DFT results

compound; space group; system; theory; remark; result; experiment
Ba2YO3F; P4/nmm; -; AM05; doubtful: it includes the strain energy of another functional's geometry; formation energy -3.34 eV/atom; -
RbRhTe2; R-3m; -; DFT (PBEsol); -; volume 28.5 Å³/atom; -
potassium sodium phosphide (KNa2P); Fm-3m; -; DFT-LDA; -; lowest optical phonon at the zone centre (negative if imaginary) 134.9 cm⁻¹; -
ordered chalcopyrite ZnSnP2; -; -1% biaxial strain in the (001) plane; B3LYP; -; theoretical smallest direct gap 1.984 eV; unstrained ZnSnP2 (I-42d): band gap = 1.66 eV (298 K, direct)
niobium molybdenum aluminum carbide (Nb2MoAlC2); P63mc; -; DFT-LDA; -; theoretical band gap 0.00 eV; -
scandium selenide (ScSe); P63/mmc; -; PET-OMAD-S (machine-learned potential); -; volume 19.9 Å³/atom; ScSe (Fm-3m): volume = 20.09 Å³/atom (diffraction)
yttrium zirconium oxide (YZr4O9); P1; -; DFT (PBEsol); without LO-TO splitting; highest zone-center phonon 647 cm-1; -
intermetallic WCu2Ni; Pmmm; -; DFT (PBEsol); -; formation energy 0.25 eV/atom; -
cadmium gallium bismuth sulfide (CdGa4Bi4S); R3m; -; MACE-MPA-0 (machine-learned potential); without LO-TO splitting; highest zone-center phonon 261 cm-1; -
yttrium hafnium boride (YHfB4); P6/mmm; 1 + 1 superlattice; WC; -; volume 10.7 Å³/atom; -
In2AlP2As; Cm; -; DFT (PBEsol); without LO-TO splitting; highest zone-center phonon 402 cm-1; -
lanthanum copper indium oxide (LaCu2InO4); P-3m1; -; rev-vdW-DF2; -; volume 16.2 Å³/atom; -